Calculated properties

PbF2 in Fm-3m by r2SCANh (remark: of the electrons alone, at long wavelengths) => n 1.75, birefringence δ 0.000; vs measured: refractive index 1.767 (CaF2 type, at 589 nm)
Ca3Al2Si3O12 in Ia-3d by HSEsol (remark: of the electrons alone, at long wavelengths) => n 1.73, birefringence δ 0.000; vs measured: refractive index 1.734 (grossular, at 589 nm, synthetic)
LaB6 in Pm-3m by DFT-HSE06 => atomic volume 10.1 Å³/atom; vs measured: volume 10.26 Å³/atom (diffraction)
Li2In2GeSe6 in Cc by HSE06+D3 => heat of formation -0.81 eV atom⁻¹
gold(I) iodide in P4_2/ncm by DFT (LDA) => lattice parameter a 4.096 Å, unit-cell parameter c 13.927 Å; vs measured: a = 4.355, c = 13.709 Å (295 K, synchrotron powder XRD)
aluminum by HSEsol => lattice parameter a 4.001 Å; vs measured: a = 4.05 Å (fcc, 298 K, X-ray diffraction)
zirconium triselenide in P2_1/m by optB86b-vdW => heat of formation -1.10 eV atom⁻¹
monoclinic GeP in C2/m by DFT-r2SCAN => heat of formation -0.02 eV atom⁻¹; vs measured: formation enthalpy -21 kJ/mol (298.15 K)
body-centered tetragonal niobium dioxide in I4_1/a by PBE+D3 => second-order elastic constant C33 372 GPa, second-order elastic constant C44 84.0 GPa, second-order elastic constant C66 48.7 GPa; vs measured: C33 388 GPa (295 K, ultrasonic velocities), C44 94 GPa (low-temperature phase (distorted rutile), single crystal, low temperature), C66 57 GPa (295 K, ultrasonic velocities)
K3Ta2AsS11 in Cc, based on the r2SCAN crystal structure by r2SCANh => theoretical band gap 2.73 eV; vs measured: optical gap 2.21 eV (powder, electronic absorption spectroscopy)
AlB2-type ScB2 in P6/mmm by optB88-vdW => K0 192 GPa; vs measured: bulk modulus 196 GPa (powder, high-pressure X-ray diffraction)
orthorhombic lanthanum gallate by DFT-PBE => lattice parameter a 5.590 Å, b lattice parameter 7.884 Å, unit-cell parameter c 5.561 Å; vs measured: a = 3.875 Å (perovskite, on the paper's own axes)